compound, space group, system, measured, theory, remark, result
InGaPAs, "I212121, orthorhombic", -, -, PET-OMat-S (machine-learned potential), -, mean atomic volume 25.0 A^3/atom
monoclinic zirconia, "P21/c, monoclinic", -, volume 11.74 Å³/atom (diffraction), SevenNet-l3i5+D3(BJ) (machine-learned potential), -, mean atomic volume 12.0 A^3/atom
AlGaN2, "Cm, monoclinic", -, -, DFT-PBEsol, -, maximum zone-centre phonon frequency ω_max of the modelled cell 703.2 cm⁻¹
Ge5Si7, R3, -, -, DFT-PBE, doubtful: it includes the strain energy of another functional's geometry, formation energy per atom 0.04 eV/atom
LiAgTa2O6, "R3, rhombohedral", "Cu_Ag, site fraction 1/4", -, DFT-PBEsol, -, a-axis lattice constant 5.296 Å; cell length c 13.87 Å; mean dopant-site bond length (CN = 3) 2.047 Å; relative change in mean atomic volume -1.666 %
lithium aluminate, "P3m1, trigonal", "Pb_Al, site fraction 1/9", -, DFT-PBEsol, -, a-axis lattice constant 3.072 Å; cell length c 5.218 Å; mean dopant-site bond length (CN = 4) 2.488 Å; relative change in mean atomic volume 7.104 %
Ti2W3, "C2/m, monoclinic", "(100) surface, 19.3 Å slab", -, rev-vdW-DF2, -, electron work function 4.58 eV
B1 zirconium nitride, -, "Nb_Zr, site fraction 1/16", -, DFT-PBEsol, -, ΔE_sub 1.53 eV